Simulation summary

| compound | space group | case | experimental value | functional | remark | calculated band gap [eV] |
|---|---|---|---|---|---|---|
| indium gallium aluminum nitride (InGaAl₂N₄) | #156 | +2% biaxial strain in the (11-20) plane | - | HSE06@PBE | - | 1.80 |
| lithium tantalum niobium oxide (Li₂TaNbO₆) | #148 | - | - | PBE0@PBE | - | 5.40 |
| sodium yttrium oxide (NaYO₂) | #141 | - | - | WC | - | 4.12 |
| zinc oxide (ZnO) | #166 | on the lattice of NiO | unstrained ZnO (wurtzite, P63mc): band gap = 3.37 eV (bulk) | WC | - | 1.42 |
| Ga₂Al₃BN₆ | #156 | - | - | RPBE | - | 2.92 |
| hafnium tin oxide (Hf₃SnO₈) | #123 | - | - | PBEsol0 | - | 3.66 |
| SnMgO2 | P21/m | - | - | HSE06@PBE | - | 2.61 |
| Na6Te2O8FCl | Fm-3m | - | - | HSE06 | - | 4.77 |
| zirconium titanium sulfide (ZrTiS₄) | #115 | at 4 GPa | - | PBEsol | doubtful: the gap is so narrow that the bands may be crossed or inverted | 0.08 |
| tetragonal ZrO₂ | - | - | band gap = 5.8 eV (tetragonal) | r²SCAN | - | 4.56 |
| sodium zinc oxide (Na₂Zn₂O₃) | #14 | -2.4% biaxial strain in the (100) plane | - | mBJ | - | 3.25 |
| Mg3CdO4 | Pm-3m | -1% biaxial strain in the (111) plane | - | HSE06 | - | 2.65 |
| Sn4SSe7 | Pm | - | - | r²SCAN | - | 0.00 |
| cesium barium lead chloride (Cs₂BaPbCl₆) | #123 | at 6 GPa | - | HSE06@PBE | - | 2.85 |
| niobium arsenide (NbAs) | #109 | -1.5% uniaxial strain along [100] | unstrained NbAs (I41md): band gap = 0 eV (a metal, no gap) | PBEsol | - | 0.00 |
| Co₄GeSi₃ | #146 | +1% uniaxial strain along [11-20] | - | LAK | - | 0.00 |